1. InSn [P3m1], superlattice period 4 + 4: PBE density of states within about 0.4 eV of the Fermi energy 0.522 states/eV per atom
2. LiAuB2C2 [P-3m1]: vdW-DF-cx density of states within about 0.4 eV of the Fermi energy 0.260 states/eV per atom
3. Ti2AlN [P63/mmc]: rSCAN density of states within about 0.4 eV of the Fermi energy 0.428 states/eV per atom
4. Hf4CN3 [C2/m]: r2SCAN density of states within about 0.4 eV of the Fermi energy 0.250 states/eV per atom
5. HfSn3Se4S4 [Cm], superlattice period 2 + 2: PBE+D3(BJ) (remark: doubtful) density of states within about 0.4 eV of the Fermi energy 0.122 states/eV per atom
6. Fe3Ni [P4/mmm]: rSCAN density of states within about 0.4 eV of the Fermi energy 0.727 states/eV per atom, spin polarization near the Fermi level -62.82 %, maximum local spin moment 2.901 μ_B
7. CuGaO2 [P3m1]: r2SCAN (remark: doubtful) density of states within about 0.4 eV of the Fermi energy 0.320 states/eV per atom
8. HfZrSO [P-6m2], superlattice period 2 + 2: PBE density of states within about 0.4 eV of the Fermi energy 0.155 states/eV per atom
9. HfZrCN [P-6m2], 2 + 2 superlattice: PBE density of states within about 0.4 eV of the Fermi energy 0.242 states/eV per atom
10. W [Im-3m]: PBE+SOC density of states within about 0.4 eV of the Fermi energy 0.442 states/eV per atom
11. orthorhombic PtSi [Pnma]: PBE (remark: doubtful: the average over energy may be far from the value at the Fermi level itself, and can even change the other way) density of states within about 0.4 eV of the Fermi energy 0.238 states/eV per atom
12. Pt2NiPdGe2Si2 [Pm], superlattice period 1 + 1: AM05 density of states within about 0.4 eV of the Fermi energy 0.293 states/eV per atom
13. ZrWN2 [P-6m2]: PBEsol density of states within about 0.4 eV of the Fermi energy 0.192 states/eV per atom
14. Zr2Ti2NbWN6 [P3m1], 1 + 1 superlattice: r2SCAN density of states within about 0.4 eV of the Fermi energy 0.432 states/eV per atom
15. Ag2Li4BiSb [P4/mmm], superlattice period 1 + 1: r2SCAN+D3(BJ) (remark: doubtful: the cells may differ in a second way, such as a distortion that only some of them made, so their differences needn't come from the stated change) density of states within about 0.4 eV of the Fermi energy 0.155 states/eV per atom
16. PtPdTe2Se2 [P2], superlattice period 2 + 2: rSCAN density of states within about 0.4 eV of the Fermi energy 0.368 states/eV per atom
17. Cd4MgZnN4 [P4/mmm], 1 + 1 superlattice: PBE density of states within about 0.4 eV of the Fermi energy 0.172 states/eV per atom
18. TaTiNb2Re4 [P21/m], 2 + 2 superlattice: r2SCAN density of states within about 0.4 eV of the Fermi energy 0.522 states/eV per atom
19. ZnCdS2 [P4/mmm], superlattice period 1 + 1: r2SCAN density of states within about 0.4 eV of the Fermi energy 0.066 states/eV per atom
20. rutile NbO2: PBE density of states within about 0.4 eV of the Fermi energy 0.463 states/eV per atom
21. Ni2SeS [P-6m2], superlattice period 3 + 3: PBE density of states within about 0.4 eV of the Fermi energy 0.755 states/eV per atom
22. TaAs2 [I4/mmm]: PBE density of states within about 0.4 eV of the Fermi energy 0.467 states/eV per atom
23. MgVAsP [P-3m1], superlattice period 4 + 4: PBE density of states within about 0.4 eV of the Fermi energy 0.431 states/eV per atom, spin polarization near the Fermi level -16.55 %, maximum local spin moment 0.846 μ_B
24. CdGeN2 [P3m1]: PBEsol density of states within about 0.4 eV of the Fermi energy 0.114 states/eV per atom
25. TiMoSeS [P3m1]: PBEsol density of states within about 0.4 eV of the Fermi energy 0.699 states/eV per atom
26. Mn2NiCuBi2 [P-4m2]: PBEsol density of states within about 0.4 eV of the Fermi energy 0.356 states/eV per atom, spin polarization near the Fermi level -2.26 %, maximum local spin moment 3.898 μ_B
27. MgPtHgSi [P63mc]: BLYP (remark: doubtful) density of states within about 0.4 eV of the Fermi energy 0.392 states/eV per atom
28. C15 CaIr2 [Fd-3m]: PBE density of states within about 0.4 eV of the Fermi energy 0.898 states/eV per atom
29. bcc Fe [Im-3m]: PBEsol density of states within about 0.4 eV of the Fermi energy 0.932 states/eV per atom, spin polarization near the Fermi level 35.25 %, maximum local spin moment 2.114 μ_B, free-carrier plasma energy averaged over all directions 7.003 eV, bulk resistivity × MFP, directional mean 5.110 10⁻¹⁶ Ω m²; vs experiment: ordered moment = 2.2 μB (bcc, for Fe, 0 K, neutron diffraction), plasma energy = 4.09 eV (by Drude fit to optical constants)
30. AlInB2N4 [P3m1], superlattice period 3 + 3: PBEsol density of states within about 0.4 eV of the Fermi energy 0.047 states/eV per atom
31. TiCo2Al [P4/mmm]: PBE density of states within about 0.4 eV of the Fermi energy 0.577 states/eV per atom, spin polarization near the Fermi level 36.03 %, maximum local spin moment 0.635 μ_B; vs experiment: TiCo2Al (Fm-3m): ordered moment = 0.35 μB (for Co)
32. Mn6AgZnCN [P4mm], superlattice period 1 + 1: PBE density of states within about 0.4 eV of the Fermi energy 0.824 states/eV per atom, spin polarization near the Fermi level -11.60 %, maximum local spin moment 3.029 μ_B